First-principles data

Crystal	Space group	Method	Remark	Result	measured
Fm-3m CoSi2(111) on P63/mmc WSe2(0001)	-	r²SCAN+rVV10 with HSE06 band edges	this method failed a lab check: a barrier's change between two metals on one substrate	electron barrier 1.14 eV; hole barrier 0.277 eV	-
orthorhombic Sb2Se3(100) on a cubic AlP(100) substrate	-	r²SCAN+rVV10	-	work of separation 0.497 J/m²; shortest distance across 2.54 Å; interface dipole -0.317 eV	-
hexagonal WN(10-10) on a cubic TaN(100) substrate, fit 2	-	r²SCAN+rVV10	-	work of separation 2.84 J/m²; shortest distance across 1.98 Å; contact potential 1.98 eV	-
BaZnAsF	P4/nmm, #129	r2SCAN meta-GGA	-	bulk modulus 55 GPa	bulk modulus = 56 GPa (powder, synchrotron XRD in a diamond anvil cell to 17.5 GPa)
WSeTe/W0.5Mo0.5Se2 van der Waals heterostructure	-	r²SCAN+rVV10	-	binding energy 17.7 meV/Å²; spacing 3.75 Å; interface dipole -0.0938 eV	-
In0.1875Al0.0625Ga0.75As/Al0.0625Ga0.9375As on GaAs(001)	-	HSE06 + spin-orbit coupling	-	electron barrier from the first layer into the second 0.170 eV; hole barrier from the first layer into the second 0.0819 eV; computed first layer's gap 1.12 eV; computed second layer's gap 1.37 eV	-
Im-3m V(100) on I41/amd Mo2N(001)	-	r²SCAN+rVV10	-	work of separation 6.10 J/m²; shortest distance across 1.96 Å; contact potential 0.0159 eV	-
Ho on top of AlAs(001)	-	r2SCAN meta-GGA	-	interface energy -2.11 J/m²	-